Within r2SCANh, Fe2TiSi (#225) is found to have a calculated bandgap energy of 1.72 eV. Experiment gives Fe2TiSi (full Heusler L2_1, Fm-3m) a band gap of 0.4 eV (film, 300 K, optical absorption).
Within HSE, KPr2AgS4 (#63) (remark: 4f levels left out) is found to have a calculated E_g (direct) of 2.21 eV.
Within r²SCAN, interstitial Be in Hf11N12 (P-1) is found to have a binding energy for single-Be insertion of -1.14 eV, a partial atomic volume of a single added Be atom of -0.1 Å3 and a total magnetic moment of the cell with one extra Be atom relative to the pristine cell of 0.00 μ_B.
Within r2SCAN+U, Cs2NiO2 (#139) is found to have a minimum anti-site pair energy of 4.16 eV.
Within r²SCAN, La3Co2Al3 (#63) is found to have a cell volume per atom of 22.0 Å3/atom.
alpha-Ga2O3 (#167) was studied in PBE0, where its formation energy equals -1.94 eV atom⁻¹. Experiment gives Ga2O3 (monoclinic, C2/m) a formation enthalpy of -1089.1 kJ/mol (298 K).
Within GGA-PBEsol, the (121) face of ScHf4TaGe4 (#83) is found to have a surface energy σ of 1.84 J/m^2.
Within r²SCAN, the (011) face of Y3Ir3Al (#63) is found to have a WF of 3.18 eV.